Calculated properties

DFT-PBEsol gives monoclinic InSbSe₃ in Cc a hole mass (harmonic mean over directions) of 0.500 m_e.

DFT (r2SCAN) predicts that tetragonal Zn₅RuSc in P4/mmm has a volume of 16.6 Å³ per atom.

hybrid DFT (HSE06) gives orthorhombic AgPS₃ in Immm a formation energy of -0.10 eV per atom.

DFT (r2SCAN) gives tetragonal SnZnCdSe₄ in I4̄ a formation energy of -0.62 eV per atom.

r²SCAN+D3(BJ) gives PdAgBr6 in C2/m (+0.5% biaxial strain in the (001) plane) a lattice constant a of 6.603 Å, a lattice constant b of 10.80 Å, a lattice constant c of 6.684 Å, a density of 5.018 g/cm³, a mean distance to the nearest neighbour of 2.512 Å and a shortest distance from Pd to its first shell of neighbours of 2.492 Å.

r²SCAN+SOC predicts that cubic InZnAgPd in F4̄3m has a density of states within about 0.2 eV of the Fermi level of 0.269 states/eV per atom and a mean Fermi velocity of 13.05 10⁵ m/s.

TASK gives FeCo2B in Pnma (remark: doubtful: the run may have ended in a false, metastable or unconverged electronic or spin state) a largest spin moment on one atom of 2.862 μB.

DFT (r2SCAN) gives monoclinic ZnPbMg₂Te₄ in Pm a median energy of the optical transitions of 4.375 eV.

SCAN gives trigonal B₂PAs in P3m1 (+2.4% equibiaxial strain in (0001), other strain components zero) an energy relative to the unstrained cell of 19.16 meV/atom and a mean in-plane stress, positive in tension of 9.621 GPa.

When C16H10HgN4O2 (P-1) is measured, the volume is 10.44 Å³/atom (85 K, diffraction). rVV10 predicts that C16H10HgN4O2 in P-1 has a volume of 10.3 Å³ per atom.

r²SCANh predicts that monoclinic Ag₃P₁₁ in Cm (under biaxial strain of +1% in the (100) plane) has a calculated smallest direct gap of 1.925 eV and a median energy of the optical transitions of 4.822 eV.

HSE06+D3 gives monoclinic C₂₂Br₁₄ in C2/m a calculated band gap of 2.69 eV.

DFT-PBEsol gives monoclinic VPrOSe₂ in C2/m (under biaxial strain of -1% in the (001) plane) a longest distance from V to its first shell of neighbours of 2.540 Å and a strain normal to the (001) plane of 0.736 %.

HLE17 gives B2 barium sulfide a mean electron effective mass of 0.48 electron masses.

DFT (r2SCAN) gives tetragonal Ga₃ZnNi₄La₂ in P4̄m2 (uniaxial [110] strain of +1.2%) a density of states within about 0.2 eV of the Fermi level of 0.769 states/eV per atom and a uniaxial stress, positive in tension of -0.074 GPa.

TASK predicts that Ta8Co3NiAl12 in R-3m (at 7.5 GPa) has a calculated band gap of 0.00 eV.

HSE12s gives cubic In₂Sr₆O in Fm3̄m (uniaxial [111] strain of +1%) a calculated band gap of 0.00 eV.

DFT (r2SCAN) gives β-molybdenum digermanide in I4/mmm (uniaxial [100] strain of -1.5%) a density of states within about 0.2 eV of the Fermi level of 0.175 states/eV per atom, a mean Fermi velocity of 4.181 10⁵ m/s, an energy relative to the unstrained cell of 3.457 meV/atom and a uniaxial stress, positive in tension of -4.552 GPa.

SevenNet-0 (machine-learned potential) gives W5Cr4 in I4/mmm a lowest optical phonon at the zone centre (negative if imaginary) of 61.24 cm⁻¹.

DFT-PBEsol gives orthorhombic MnFe₇ in Pmmm a density of states within about 0.2 eV of the Fermi level of 1.003 states/eV per atom, a spin polarisation near the Fermi level of 43.03 %, a shear modulus (Hill average) of 110.2 GPa, a Young's modulus (Hill average) of 285.4 GPa, a largest spin moment on one atom of 2.281 μB and a Poisson's ratio (Hill average) of 0.295.

DFT (r2SCAN) gives tetragonal ordered Nb₀.₇₅Ta₀.₂₅Co in P4/mmm a formation energy of -0.16 eV per atom.

BEEF-vdW gives rock-salt yttrium nitride (under biaxial strain of -0.5% in the (111) plane) an energy relative to the unstrained cell of 0.890 meV/atom and a mean in-plane stress, positive in tension of -1.841 GPa.

HSE06+D3 gives rhombohedral lutetium sulfide in R3̄m (under biaxial strain of +2% in the (0001) plane) a mean electron effective mass of 0.59 electron masses.

PBEsol+SOC predicts that hexagonal Ru₃UB₂ in P6/mmm has a density of states within about 0.2 eV of the Fermi level of 0.726 states/eV per atom, a largest spin moment on one atom of 1.102 μB and a largest orbital moment on one atom, in size of 0.306 μB.

SevenNet-l3i5 (machine-learned potential) gives orthorhombic ZrGa₂O₅ in Cmcm a shear modulus (Hill average) of 51.13 GPa, a Young's modulus (Hill average) of 136.2 GPa, a Poisson's ratio (Hill average) of 0.332, a longitudinal speed of sound in a polycrystal of 6.308 km/s, a transverse speed of sound in a polycrystal of 3.165 km/s and an elastic Debye temperature of 453.8 K.

DFT-PBEsol predicts that tetragonal Sn₅InAg in P4/mmm has a lowest optical phonon at the zone centre (negative if imaginary) of 27.03 cm⁻¹.

In experiments on unstrained SiC (15R, R3m), the band gap is 3.0 eV (indirect). M05 predicts that 15R-silicon carbide (uniaxial [11̄00] strain of +1.6%) has a calculated band gap of 3.54 eV.

optB88-vdW predicts that orthorhombic Co₂LaP in Cmmm (spin-unpolarized) (remark: doubtful: it includes the strain energy of another functional's geometry) has an energy relative to the ferromagnetic start of 1.89 meV per Co atom.

DFT (LDA) gives cubic carbon diselenide in Pa3̄ a formation energy of 0.88 eV per atom.

PBEsol+SOC gives TiIrCoCu in F-43m a density of states within about 0.2 eV of the Fermi level of 1.187 states/eV per atom, a largest spin moment on one atom of 0.466 μB and a largest orbital moment on one atom, in size of 0.036 μB.

DFT-PBEsol gives CdHg4Se5 in I-4 an elastic constant C44 of 22.27 GPa, a Poisson's ratio (Hill average) of 0.371, a longitudinal speed of sound in a polycrystal of 3.072 km/s, a transverse speed of sound in a polycrystal of 1.393 km/s and an elastic Debye temperature of 152.4 K.

r²SCAN+D3(BJ) predicts that rhombohedral Ag₂TeBr₆ in R3̄ (R3̄ chemical order, 33% hetero-pairs) has a volume of 27.2 Å³ per atom.